{"formula": "ZrMoN2", "sg": "P-6m2", "xc": "PBE", "remark": "doubtful: it includes the strain energy of another functional's geometry", "formation energy [eV/atom]": -1.04}
{"formula": "As2I2MoW", "sg": "P-6m2", "xc": "LDA", "formation energy [eV/atom]": 0.15}
{"formula": "LaScGa2O6", "sg": "P4/mmm", "xc": "PBE", "formation energy [eV/atom]": -2.32}
{"formula": "β-trisilicon tetranitride", "measured": "formation enthalpy = -828 kJ/mol (powder, 298.15 K, fluorine combustion calorimetry)", "xc": "r2SCAN", "formation energy [eV/atom]": -1.33}
{"formula": "InGa2As2Bi", "sg": "P3m1", "xc": "LDA", "remark": "doubtful: it includes the strain energy of another functional's geometry", "formation energy [eV/atom]": -0.13}
{"formula": "AlCu2Ta", "sg": "P4mm", "xc": "PET-OMat-S (machine-learned potential)", "formation energy [eV/atom]": -0.13}
{"formula": "GaInN4Sc2", "sg": "P2/m", "xc": "PBE", "formation energy [eV/atom]": -0.82}
{"formula": "GaIn3Se4", "sg": "P3m1", "xc": "PBE+D3(BJ)", "formation energy [eV/atom]": -0.48}
{"formula": "CdO4Sn3", "case": "ultrathin sheet", "xc": "PBEsol", "formation energy [eV/atom]": -1.08}
{"formula": "AuPb2Sn2", "sg": "Aea2", "xc": "r2SCAN", "remark": "doubtful: it includes the strain energy of another functional's geometry", "formation energy [eV/atom]": -0.02}
{"formula": "AlGa2In3S3Se3", "sg": "Cm", "xc": "rVV10", "formation energy [eV/atom]": -0.60}
{"formula": "AgSbSe2 (silver antimony diselenide)", "sg": "P3m1", "measured": "AgSbSe2 (Fm-3m): formation enthalpy = -91 kJ/mol (298 K, EMF)", "xc": "PBEsol", "formation energy [eV/atom]": -0.05}
{"formula": "SnZnO2", "sg": "P3m1", "xc": "rev-vdW-DF2", "remark": "doubtful: it includes the strain energy of another functional's geometry", "formation energy [eV/atom]": -1.30}
{"formula": "AgCuO", "sg": "Cmme", "xc": "LDA", "remark": "doubtful: it includes the strain energy of another functional's geometry", "formation energy [eV/atom]": -0.29}
{"formula": "Al2GaInSb4", "sg": "P1", "case": "P1 order with 50% unlike pairs", "xc": "PET-OMAD-S+D3(BJ) (machine-learned potential)", "formation energy [eV/atom]": -0.02}
{"formula": "MoNbS8Ti2", "sg": "P3m1", "xc": "PBE+D3(BJ)", "formation energy [eV/atom]": -1.18}
{"formula": "GaLiMg6O8", "sg": "P4/mmm", "xc": "r2SCAN+rVV10", "remark": "doubtful: it includes the strain energy of another functional's geometry", "formation energy [eV/atom]": -2.84}
{"formula": "BaCdBiF", "sg": "P4/nmm", "xc": "PBE", "remark": "doubtful: it includes the strain energy of another functional's geometry", "formation energy [eV/atom]": -1.82}
{"formula": "GePt6Si2", "sg": "P-62m", "xc": "PBE", "formation energy [eV/atom]": -0.50}
{"formula": "CuAl2-type In2Cu", "sg": "I4/mcm", "xc": "revPBE", "remark": "doubtful: it includes the strain energy of another functional's geometry", "formation energy [eV/atom]": 0.02}
{"formula": "CuH2NaO2", "sg": "C2", "xc": "r2SCAN", "remark": "doubtful: it includes the strain energy of another functional's geometry", "formation energy [eV/atom]": -1.02}
{"formula": "211 MAX phase vanadium aluminium carbide", "measured": "formation enthalpy = -188.3 kJ/mol (298 K, from measured equilibrium temperature)", "xc": "LDA", "remark": "doubtful: it includes the strain energy of another functional's geometry", "formation energy [eV/atom]": -0.56}
{"formula": "NiO12Pt2Sr7", "sg": "R32", "xc": "PBE+U", "formation energy [eV/atom]": -2.45}
{"formula": "Si4VW", "sg": "C2/m", "xc": "r2SCAN", "formation energy [eV/atom]": -0.35}